formula, space group, case, functional, remark, result, expt.
MnPdNi₁₀, "C2/m, monoclinic", -, DFT-HSE06, doubtful: the cell isn't fully relaxed, density of states within about 0.4 eV of the Fermi level 0.224 states/eV per atom; spin polarisation near the Fermi level -5.82 %; largest spin moment on one atom 4.003 μB, -
Sc₃ZnIn₂, "P4/mmm, tetragonal", -, DFT-r2SCAN, -, density of states within about 0.4 eV of the Fermi level 0.614 states/eV per atom; highest zone-centre vibration of the computed cell 255.4 cm⁻¹, -
NbW₂Mo₉, "Immm, orthorhombic", -1.5% biaxial strain in the (010) plane, DFT-HSE06, -, "density of states within about 0.4 eV of the Fermi level 0.423 states/eV per atom; energy relative to the unstrained cell 11.88 meV/atom; mean in-plane stress, positive in tension -8.198 GPa", -
Cu₄Ni₂Sn₃Sb₃, "R32, rhombohedral", +1% biaxial strain in the (11-20) plane, DFT-PBEsol, -, "density of states within about 0.4 eV of the Fermi level 0.407 states/eV per atom; energy relative to the unstrained cell 1.750 meV/atom; mean in-plane stress, positive in tension 1.453 GPa", -
NbTa₂, "Fd-3m, cubic", -, DFT-PBEsol, -, density of states within about 0.4 eV of the Fermi level 1.097 states/eV per atom; shear modulus (Hill average) 54.62 GPa; Young's modulus (Hill average) 149.9 GPa; elastic constant C11 268.6 GPa; elastic constant C12 159.9 GPa; elastic constant C44 54.78 GPa, -
Ni₅PtB₆, "Cm, monoclinic", -, HISS, -, density of states within about 0.4 eV of the Fermi level 0.125 states/eV per atom; energy of mixing from PtB and NiB in the R-3m structure -15.07 meV/atom, -
MnFe, "Pmmn, orthorhombic", -, PBEsol+SOC, -, density of states within about 0.4 eV of the Fermi level 1.223 states/eV per atom, -
TiGe₃Te₈, "P2, monoclinic", -, DFT-PBEsol, -, density of states within about 0.4 eV of the Fermi level 0.513 states/eV per atom; shear modulus (Hill average) 11.34 GPa; Young's modulus (Hill average) 31.19 GPa; highest zone-centre vibration of the computed cell 236.8 cm⁻¹; Poisson's ratio (Hill average) 0.376; longitudinal speed of sound in a polycrystal 3.008 km/s, -
WSb2, I4/mcm, -, DFT-HSE06, -, density of states within about 0.4 eV of the Fermi level 0.504 states/eV per atom, -
θ-MnN, I4/mmm, +1.6% biaxial strain in the (001) plane, DFT-PBEsol, -, "density of states within about 0.4 eV of the Fermi level 0.500 states/eV per atom; highest zone-centre vibration of the computed cell 541.6 cm⁻¹; largest spin moment on one atom 2.818 μB; energy relative to the unstrained cell 6.714 meV/atom; mean in-plane stress, positive in tension 7.437 GPa", "unstrained MnN (theta-MnN, tetragonally distorted NaCl type, I4/mmm): ordered moment = 3.3 μB (for Mn, 300 K, neutron powder diffraction)"
Sc₂CuAg, "P4/mmm, tetragonal", -, DFT (LDA), -, density of states within about 0.4 eV of the Fermi level 0.921 states/eV per atom, -
Nb₄VCrC₂N₄, "Cm, monoclinic", "+3% biaxial strain in the (100) plane, other dimensions held", DFT-r2SCAN, -, "density of states within about 0.4 eV of the Fermi level 0.401 states/eV per atom; energy relative to the unstrained cell 43.12 meV/atom; mean in-plane stress, positive in tension 21.05 GPa", -
SrZnHgAl₂, "Cmcm, orthorhombic", -, LDA (VWN), -, density of states within about 0.4 eV of the Fermi level 0.375 states/eV per atom, -
"magnetite (iron(II,III) oxide)", -, at 10 GPa, DFT-PBEsol, -, density of states within about 0.4 eV of the Fermi level 0.829 states/eV per atom; spin polarisation near the Fermi level -91.68 %, -
Pd₃O₄, "Cmmm, orthorhombic", -, optB86b-vdW+SOC, -, density of states within about 0.4 eV of the Fermi level 0.485 states/eV per atom, -
TiSn₃S₆Te₂, "P3m1, trigonal", "-4.5% uniaxial strain along [11-20], other dimensions held", mTASK, -, density of states within about 0.4 eV of the Fermi level 0.213 states/eV per atom, -
Ga₅Sb₃N₆As₂, "P3m1, trigonal", -, WC, -, density of states within about 0.4 eV of the Fermi level 0.264 states/eV per atom, -
ScCoIr2B2, Cccm, +2% biaxial strain in the (010) plane, BLYP, -, density of states within about 0.4 eV of the Fermi level 0.478 states/eV per atom, -
HfNb2Au9, P-3m1, -, DFT-r2SCAN, doubtful: two programs disagree under PBEsol, density of states within about 0.4 eV of the Fermi level 1.310 states/eV per atom, -
Pt5Se6Te4, P3m1, "+2.25% uniaxial strain along [11-20], other dimensions held", rVV10, -, "density of states within about 0.4 eV of the Fermi level 0.377 states/eV per atom; energy relative to the unstrained cell 5.334 meV/atom; uniaxial stress, positive in tension 3.173 GPa", -
TiCrSn₂O₈, "Immm, orthorhombic", -, DFT (LDA), -, density of states within about 0.4 eV of the Fermi level 0.227 states/eV per atom; spin polarisation near the Fermi level 99.78 %; largest spin moment on one atom 2.129 μB, -
FeIr₅, "Cmmm, orthorhombic", -, optB88-vdW, -, density of states within about 0.4 eV of the Fermi level 1.089 states/eV per atom; largest spin moment on one atom 2.420 μB, -
ZrVC, "I-42d, tetragonal", -, optB88-vdW, -, density of states within about 0.4 eV of the Fermi level 0.666 states/eV per atom, -
La6Zn4AlIn, I4/mmm, -, r2SCAN+SOC, -, density of states within about 0.4 eV of the Fermi level 0.883 states/eV per atom, -